First-principles data

r2SCAN predicts that neutral Li at an interstitial site in TiSi₃C₄ in Amm2 (64-atom supercell) has a calculated largest energy gap near the Fermi level of 1.723 eV and a calculated energy separation between the highest filled and lowest empty states of 0.000 eV.

HSE12 predicts that a neutral missing Mg atom in MgZrPdAg in F4̄3m (32-atom supercell) has an average DOS within approximately ±0.4 eV of the Fermi level of 0.559 states/eV per atom.

MACE-MPA-0 (machine-learned potential) gives Rb2CrCl4 in I4/mmm a cell volume per atom of 29.7 Å³/atom. In the lab, it shows a volume of 29.78 Å³/atom (diffraction).

G0W0+BSE predicts that the (100) facet of KNa₂P in Pmmn (film thickness 4.9 Å) has an exciton binding energy (lowest direct state) of 0.552 eV and a lowest optically allowed excitonic transition energy of 0.944 eV.

SOGGA predicts that W substituting for Ti (site 2 of 3) in Ti5Pd in Cmmm (1 in 20) (remark: doubtful: it includes the strain energy of another functional's geometry) has a substitution energy of 0.31 eV.

r2SCAN+rVV10 gives the (100) surface of BaCoTe2O8 in C2/m (4.2 Å film) a largest on-site spin moment of 0.753 μB.

PET-OMat-S (machine-learned potential) predicts that the (110) facet of MnCo₃Al₄ in P4/mmm (film thickness 4.0 Å) has a surface formation energy of 2.01 J m⁻².

HISS predicts that rock-salt TmAs in Fm-3m has a calculated band gap of 0.00 eV.